Calculated properties

With MACE-MPA-0 (machine-learned potential), we obtain for InAlSb2 (indium aluminum antimonide) in P-4m2 an atomic volume of 32.8 Å3/atom. With PET-MAD-S 1.6 (machine-learned potential), we obtain for Sn3Ge2Si in Cm (-1.2% uniaxial strain along [100]) an atomic volume of 28.1 Å3/atom. With PBEsol, we obtain for BIn2OZr4 in P-3m1 an atomic volume of 18.2 Å3/atom. With r2SCAN, we obtain for Ga4N2PAs in I-42m an atomic volume of 16.0 Å3/atom. With PET-OMat-S+D3(BJ) (machine-learned potential), we obtain for InGaAlP3 (indium gallium aluminum phosphide) in Cm an atomic volume of 21.9 Å3/atom. With PET-OMat-S (machine-learned potential), we obtain for CSi7 in P3m1 (P = 3 GPa) an atomic volume of 17.3 Å3/atom. With GFN1-xTB (tight binding), we obtain for willemite-II N4Si3 (biaxially strained by -3% in the (111) plane) an atomic volume of 10.0 Å3/atom. In the lab, unstrained N4Si3 (P63/m) shows a volume of 10.39 Å³/atom (200 K, diffraction). Calculations on BaCaTi2O6 (barium calcium titanium oxide) in P4/mmm (ε_[001] = +1%, uniaxial) with PBE yield an atomic volume of 12.4 Å3/atom.